Calculated properties

crystal, symmetry, theory, result, experiment
NaZnSb (sodium zinc antimonide), P-6m2, HSEsol, theoretical direct gap Eg^dir 1.31 eV; mass density 4.30 g/cc; decomposition energy (negative if stable) 63 meV/atom, -
ThGeS, I4/mmm, DFT-r2SCAN, bulk modulus B 105 GPa, -
beta-GaO(OH), Pmn21, DFT-HSE06, theoretical direct gap Eg^dir 4.95 eV, "GaO(OH) (α, orthorhombic, Pnma): optical gap = 5.27 eV (direct allowed, sol-gel film on quartz annealed at 300 C, UV-VIS absorption)"
"Ag3O4 (silver(II,III) oxide)", P21/c, DFT-PBE, net spin moment 0.00 μB/atom, -
PaCl4F, I4/m, DFT-HSE06, theoretical direct gap Eg^dir 4.04 eV, -
Ba6Mn2PdTe3O18, P-3m1, r2SCAN+U, mass density 6.54 g/cc; decomposition energy (negative if stable) 44 meV/atom, -
Zr2CS (zirconium carbosulfide), R-3m, DFT-r2SCAN, bulk modulus B 165 GPa, "Zr2CS (P63/mmc): bulk modulus = 186 GPa (powder, 295 K, synchrotron XRD in a diamond anvil cell to 46 GPa)"
SrHgO2, R-3m, HSEsol, net spin moment 0.00 μB/atom, -
RbGa25Ge23Te24, R3, r2SCAN+rVV10, mass density 4.88 g/cc; decomposition energy (negative if stable) 20 meV/atom; atomization energy per atom 3.43 eV/atom, -
NaLiNi2F6, Pc, DFT-r2SCAN, site magnetic moment (max.) 1.69 μ_B; saturation magnetization 0.00 T; energetic preference for ferromagnetism over the lowest-lying alternative ordering -48 meV per magnetic atom, -
lutetium nickelate perovskite, P21/c, r2SCAN+U, mass density 9.10 g/cc; decomposition energy (negative if stable) -11 meV/atom, -
LaNiZn, P-62m, DFT-PBE, cell volume per atom 20.1 Å³/atom, -